First-principles data

Compound, Space group, System, Functional, Result, observed
cubic perovskite LaScO3, -, -, GGA-PBE, net magnetic moment μ 0.0 Bohr magnetons per atom, -
Heusler Ru2NbAl, -, -, r²SCAN, volume 15 Å³/atom, volume = 14.43 Å³/atom (diffraction)
tetragonal K3AuH5, "I4/mcm, #140", -, GGA-PBEsol, crystal density 3.34 g/cc; density of states at the Fermi energy 0.16 per eV per atom, -
hexagonal Ba2MnTcO6, "P6_3mc, #186", -, r²SCAN, ΔHf -2.5 eV per atom, -
orthorhombic SiHCl3, "Pnma, #62", -, r2SCAN+rVV10, calculated band gap 6.6 eV, -
hexagonal Li3Ca3AsP2, "P-62m, #189", -, r²SCAN, calculated band gap 1.7 eV, -
A15 Ti3Sb, -, "double counting: fixed, kelvin: 600", "PBEsol+DMFT at 600 K with a fixed double counting, paramagnetic", PM-state E_gap (DMFT) 0.0 eV; m*/m_band (DMFT) 1.3; DMFT Sommerfeld coefficient Cel/T per formula unit 23.1 mJ/(mol K²); largest persistent on-site moment along one axis in the paramagnetic DMFT solution 0.3 μ_B; highest DMFT-calculated instantaneous local moment along the quantization axis 1.70 μ_B, "Ti3Sb (A15, Pm-3n): band gap = 0 eV (a metal, no gap)"
hexagonal Pt6Sn2Si, "P-62m, #189", -, r²SCAN, shear modulus μ 40 GPa; Young's modulus E 112 GPa, -
orthorhombic Hf2Ni, "Fddd, #70", -, GGA-PBE, volume 18 Å³/atom, Hf2Ni (I4/mcm): volume = 17.95 Å³/atom (diffraction)
C15b GdMgNi4, -, -, r²SCAN, ΔHf -0.3 eV per atom, -
TcO(SO4), Cmc21, -, r²SCAN, largest site-resolved magnetic moment 1.14 μ_B; Js 0.00 T; magnetic energy difference ΔE = E_other − EFM (lowest-energy other order) -316 meV per magnetic atom, -
Fe4SiP3, Pm, -, r²SCAN, net magnetic moment μ 0.0 Bohr magnetons per atom, -
trigonal Mg2InSbTe2, "P3m1, #156", -, HSE, calculated band gap 1.4 eV, -
As3PTeS4, P-1, -, r2SCAN+D4, crystal density 3.51 g/cc, -
hexagonal MnBe, "P6_3mc, #186", -, r²SCAN, volume 11 Å³/atom, -
orthorhombic GaIrI6, "F222, #22", -, HSE, calculated minimum direct energy gap 1.63 eV, -
monoclinic ordered ZrI1.5Br0.5, "Cm, #8", -, HSE, calculated minimum direct energy gap 0.74 eV, -
tetragonal BiCoF6, "P4_2/mcm, #132", -, r2SCAN+U, largest site-resolved magnetic moment 3.14 μ_B; Js 0.00 T; magnetic energy difference ΔE = E_other − EFM (lowest-energy other order) -16 meV per magnetic atom, -
orthorhombic Cs3Fe2Te4F, "Imm2, #44", -, r2SCAN+rVV10, volume 35 Å³/atom, -
orthorhombic KMnO2, "Pmmn, #59", -, "harmonic phonons (r2SCAN+U+rVV10, with PBEsol+U's Born charges)", "minimum Γ-point optical phonon frequency using r2SCAN with a Hubbard U correction (imaginary modes negative) -112 cm^-1; r2SCAN+U maximum zone-center phonon frequency without the nonanalytic correction 629 cm^-1; lowest vibrational frequency among modes that double the unit cell (r2SCAN with Hubbard U, negative for an unstable mode) -111 cm^-1; wavenumber of the largest imaginary mode at the r²SCAN+U level (written as negative, 0 if absent) -112 cm^-1; maximum phonon frequency ω_max calculated with r²SCAN+U 684 cm^-1", -
hexagonal Zr2BeB3, "P6/mmm, #191", -, r²SCAN, ΔHf -0.9 eV per atom, -
monoclinic LaTeI, "P2_1/c, #14", -, r2SCAN+rVV10, net magnetic moment μ 0.0 Bohr magnetons per atom, -
orthorhombic CdSnSBr2, "Cmcm, #63", -, HSE, calculated minimum direct energy gap 3.08 eV, -
IrVO4, I41md, -, HSE, calculated minimum direct energy gap 0.89 eV, -
A15 Ta, -, -, r²SCAN, ΔHf 0.0 eV per atom, -
rhombohedral K3Ti4F18, "R3, #146", -, r²SCAN, volume 15 Å³/atom, -
rhombohedral SnP2Se6, "R3, #146", -, optB86b-vdW, ΔHf -0.1 eV per atom, -
orthorhombic Li4SiO4, "Cmcm, #63", -, r²SCAN, crystal density 2.48 g/cc; decomposition energy (negative if stable) -33 meV atom⁻¹; cohesive energy per atom 5.03 eV per atom, Li4SiO4 (P21/m): density = 2.39 g/cm³ (theoretical density)
orthorhombic VTc3Ru2Rh2, "Pmm2, #25", -, r²SCAN, shear modulus μ 152 GPa; Young's modulus E 391 GPa, -
monoclinic Na5Li2Mo3O10, "C2/m, #12", -, r²SCAN, ΔHf -2.0 eV per atom, -
monoclinic Sr2Mn4GeP3, "C2/m, #12", -, r²SCAN, calculated band gap 0.0 eV, -
cubic Sm3CBi, "Pm-3m, #221", "U: 5, valence: 3", "r2SCAN+U, with Sm³⁺ and U = 5 eV", energy position of the topmost occupied 4f state from r²SCAN+U -5.3 eV; r2SCAN+U energy of the lowest unoccupied 4f state 0.3 eV, -